First-principles data

Task: estimate the PET-MAD-S 1.6 (machine-learned potential) result for WMoO₆ (P4mm) (+1.5% (001) biaxial strain) (remark: without LO-TO splitting).
Answer: highest Γ-point phonon frequency 943 cm⁻¹

Q: What does DFT (r2SCAN) give for Ta3Nb (Fm-3m) (remark: without LO-TO splitting)?
A: The highest Γ-point phonon frequency is 188 cm⁻¹.

Task: estimate the MACE-MPA-0 (machine-learned potential) result for NbMo (Cmmm) (-1% (001) biaxial strain) (remark: without LO-TO splitting).
Answer: highest Γ-point phonon frequency 227 cm⁻¹

Task: estimate the DFT (PBE) result for InGa₂PBi₂ (I-4m2) (remark: without LO-TO splitting).
Answer: highest Γ-point phonon frequency 272 cm⁻¹

Q: What does PET-MAD-S 1.6 (machine-learned potential) give for Ti₃MoSi₃Ge (Pm) (remark: without LO-TO splitting)?
A: The highest Γ-point phonon frequency is 445 cm⁻¹.

Task: estimate the PET-OMat-S (machine-learned potential) result for a freestanding sheet of HfNBr (hafnium nitride bromide) (remark: without LO-TO splitting).
Answer: highest Γ-point phonon frequency 658 cm⁻¹

Q: What does MACE-MPA-0 (machine-learned potential) give for Sr2BiNbO6 (P4/mmm) (remark: without LO-TO splitting)?
A: The highest Γ-point phonon frequency is 681 cm⁻¹.

Task: estimate the DFT (LDA) result for B2 InY (Pm-3m) (remark: without LO-TO splitting).
Answer: highest Γ-point phonon frequency 136 cm⁻¹

Task: estimate the DFT (PBEsol) result for ScInN₂ (P4/mmm) (uniaxial [001] strain of +1.5%) (remark: without LO-TO splitting).
Answer: highest Γ-point phonon frequency 481 cm⁻¹

Q: What does DFT (PBE) give for CdHgSSe (P3m1) (ε = +1.5% along [11-20], all other strain components zero) (remark: without LO-TO splitting)?
A: The highest Γ-point phonon frequency is 227 cm⁻¹.

Task: estimate the PET-OMAD-S+D3(BJ) (machine-learned potential) result for HgZnS₂ (P3m1) (-0.5% (10-10) biaxial strain) (remark: without LO-TO splitting).
Answer: highest Γ-point phonon frequency 343 cm⁻¹

Q: What does PET-OMAD-S (machine-learned potential) give for KNbH₃ (Pm-3m) (-2% (111) biaxial strain) (remark: without LO-TO splitting)?
A: The highest Γ-point phonon frequency is 1428 cm⁻¹.

Q: What does DFT (PBEsol) give for Li₂BC₂ (I4/mmm) (remark: without LO-TO splitting)?
A: The highest Γ-point phonon frequency is 1522 cm⁻¹.

Q: What does PET-OMat-S (machine-learned potential) give for Au4PbGeP4 (Amm2) (remark: without LO-TO splitting)?
A: The highest Γ-point phonon frequency is 501 cm⁻¹.

Task: estimate the PET-OMat-S (machine-learned potential) result for In₄ScAlN₆ (P3m1) (at 10 GPa) (remark: without LO-TO splitting).
Answer: highest Γ-point phonon frequency 771 cm⁻¹

Task: estimate the optB88-vdW result for WSTe (R3m) (+1% biaxial strain in the (0001) plane) (remark: without LO-TO splitting).
Answer: highest Γ-point phonon frequency 376 cm⁻¹

Q: What does PET-OMat-S (machine-learned potential) give for In₃Ga₃PAs₅ (Pmm2) (remark: without LO-TO splitting)?
A: The highest Γ-point phonon frequency is 311 cm⁻¹.

Q: What does PET-MAD-S 1.6 (machine-learned potential) give for LuAlTa₂Se₈ (Cm) (remark: without LO-TO splitting)?
A: The highest Γ-point phonon frequency is 363 cm⁻¹.

Q: What does MACE-MPA-0 (machine-learned potential) give for NaAgLu₂O₄ (I-4m2) (remark: without LO-TO splitting)?
A: The highest Γ-point phonon frequency is 433 cm⁻¹.

Q: What does DFT (PBEsol) give for GaAl (R-3m) (-1% (0001) biaxial strain) (remark: doubtful: the k-mesh, or the interpolation on it, may be too coarse; without LO-TO splitting)?
A: The highest Γ-point phonon frequency is 255 cm⁻¹.

Task: estimate the DFT (PBE) result for ZrHfO₄ (I-4m2) (remark: without LO-TO splitting).
Answer: highest Γ-point phonon frequency 618 cm⁻¹

Q: What does DFT (PBE) give for AgAl (P-6m2) (+2.4% biaxial strain in the (0001) plane, other dimensions held) (remark: without LO-TO splitting)?
A: The highest Γ-point phonon frequency is 230 cm⁻¹.

Task: estimate the DFT (PBEsol) result for LuGaO3 (P63/mmc) (-2.4% uniaxial strain along [1-100]) (remark: without LO-TO splitting).
Answer: highest Γ-point phonon frequency 696 cm⁻¹

Q: What does PET-MAD-S 1.6 (machine-learned potential) give for BiGa₃N₄ (Pm) (remark: without LO-TO splitting)?
A: The highest Γ-point phonon frequency is 697 cm⁻¹.

Q: What does MACE-MPA-0 (machine-learned potential) give for MoTaN2 (P-6m2) (remark: without LO-TO splitting)?
A: The highest Γ-point phonon frequency is 464 cm⁻¹.

Task: estimate the PET-OMAD-S (machine-learned potential) result for Si₂CSn (Pmm2) (remark: without LO-TO splitting).
Answer: highest Γ-point phonon frequency 680 cm⁻¹

Q: What does DFT (PBE) give for InB₃P₄ (P-43m) (remark: without LO-TO splitting)?
A: The highest Γ-point phonon frequency is 633 cm⁻¹.

Task: estimate the DFT (r2SCAN) result for LiScCo₄Se₈ (F-43m) (remark: without LO-TO splitting).
Answer: highest Γ-point phonon frequency 336 cm⁻¹

Q: What does DFT (PBEsol) give for CdBeF4 (Cmmm) (remark: without LO-TO splitting)?
A: The highest Γ-point phonon frequency is 711 cm⁻¹.

Task: estimate the PBEsol+D3 result for scheelite-type NaO₄I (I4₁/a) (remark: without LO-TO splitting).
Answer: highest Γ-point phonon frequency 746 cm⁻¹
In the lab, NaO4I (I41/a) shows a highest zone-centre phonon of 847.3 cm⁻¹ (powder, 293 K, Raman).

Q: What does PET-OMat-S (machine-learned potential) give for Pb₃HgS₄ (R-3m) (remark: without LO-TO splitting)?
A: The highest Γ-point phonon frequency is 233 cm⁻¹.

Task: estimate the DFT (PBEsol) result for wurtzite zinc monoselenide (+1.5% biaxial strain in (0001), no Poisson relaxation) (remark: without LO-TO splitting).
Answer: highest Γ-point phonon frequency 206 cm⁻¹
Experimentally, unstrained ZnSe (zinc blende, F-43m) has a highest zone-centre phonon of 205 cm⁻¹ (powder, 300 K, Raman scattering).